DFT results

Calculations on orthorhombic Cd₃SeTe₂ (Imm2, No. 44) (under +2.4% shear between [010] and [100]) with PBEsol yield a hole mass (harmonic mean over directions) of 0.129 m_e, an energy relative to the unstrained cell of 0.495 meV/atom and a shear stress of 0.214 GPa.

Calculations on cubic BaTiO3 (Pm-3m) (+2.4% biaxial strain in the (001) plane) with r2SCAN yield an electron effective mass of 0.67 m_e. As measured, unstrained BaTiO3 (P4mm) has an electron mass of 6.5 m_e.

Calculations on Cd6SSe5 (P3m1) (+3.38% shear strain between [0001] and [11-20]) with HSE06@PBE yield a calculated band gap of 1.30 eV.

With LDA, we obtain for tetragonal WCePb₂S₆ (P4/mmm, No. 123) (remark: doubtful) a magnetic moment of 0.00 μB/atom.

With PBE, we obtain for tetragonal SnTiSr₂O₆ (P4/mmm, No. 123) a volume of 13.2 Å³/atom.

With r2SCAN, we obtain for Ni (I4/mmm) a magnetic moment of 0.64 μB/atom. In the lab, Ni (fcc, Fm-3m) shows a saturation moment per atom of 0.61 μB.

With PBE, we obtain for rhombohedral ordered Sn₀.₁₂₅Si₀.₈₇₅C (R3m, No. 160) an electron effective mass of 0.47 m_e.

With PBEsol0, we obtain for trigonal ordered WS₁.₅Se₀.₅ (P3m1, No. 156) (under 1.5 GPa pressure) a calculated band gap of 1.84 eV.

With SevenNet-0 (machine-learned potential), we obtain for cubic InCuK (F4̄3m, No. 216) a formation energy of 0.27 eV/atom.

Calculations on Cs2Ag2TiS4 (P42/mcm) with PBEsol yield a lowest optical phonon at the zone centre (negative if imaginary) of 30.18 cm⁻¹, a mean electronic relative permittivity of 5.160 and a long-wavelength refractive index (mean over directions) of 2.272.

Calculations on NbW2MoS8 (Pmm2) (-2% biaxial strain in the (010) plane) with PBE+D3(BJ) yield a volume of 17.0 Å³/atom.

Calculations on orthorhombic Mn₅Nd₂B₄ (Pbam, No. 55) with PBE yield a lattice constant a of 8.865 Å, a lattice constant b of 9.799 Å and a lattice constant c of 3.032 Å.

Calculations on tetragonal BiOI (P4/nmm) with PBE+D3(BJ) yield a bulk modulus of 35 GPa.

With PBEsol, we obtain for rhombohedral In₃GaCdZnO₈ (R3m, No. 160) a bulk modulus of 149 GPa.

With r2SCAN, we obtain for BaSnF6 (R-3) (-0.75% biaxial strain in the (0001) plane) a strain normal to the (0001) plane of 0.212 %.

With PBEsol, we obtain for monoclinic TiZrHf₂O₈ (P2/m, No. 10) a hole mass (harmonic mean over directions) of 1.989 m_e.

With r2SCAN, we obtain for hexagonal sodium antimonide (P6₃/mmc, No. 194) (under 4 GPa pressure) a volume of 25.3 Å³/atom. Experiment gives Na3Sb (P63/mmc) at ambient pressure a volume of 29.48 Å³/atom (diffraction).

Calculations on monoclinic SnZrGe₃SiN₈ (Pm, No. 6) with optB88-vdW yield an electron effective mass of 0.29 m_e.

With r2SCAN, we obtain for Ti3N2O3 (Cm) a shortest distance from N to its first shell of neighbours of 1.972 Å and a longest distance from N to its first shell of neighbours of 2.121 Å.

Calculations on monoclinic CdMn₄O₈ (C2/m, No. 12) with PBE yield a mean distance from the Cd site to its 6 nearest neighbours of 2.383 Å.

With PBEsol, we obtain for hexagonal CuRb₄AsBr₃ (P6̄m2, No. 187) (remark: doubtful: it includes the strain energy of another functional's geometry) a formation energy of -1.13 eV/atom.

Calculations on monoclinic TaSi₃C₂Ge₂ (Pm, No. 6) with PET-OMat-S (machine-learned potential) yield a formation energy of 0.12 eV/atom.

Calculations on orthorhombic TiAl (titanium aluminide) (Cmmm, No. 65) with PBEsol (remark: doubtful: it relaxed to a cell whose proportions differ from the given one's by over 8%) yield a density of states within about 0.2 eV of the Fermi level of 0.917 states/eV per atom and a mean Fermi velocity of 3.657 10⁵ m/s.

Calculations on orthorhombic Sn₃HfO₈ (C222, No. 21) ((001) plane strained biaxially by -2.25%) with PBE0@PBE yield a calculated smallest direct gap of 5.178 eV.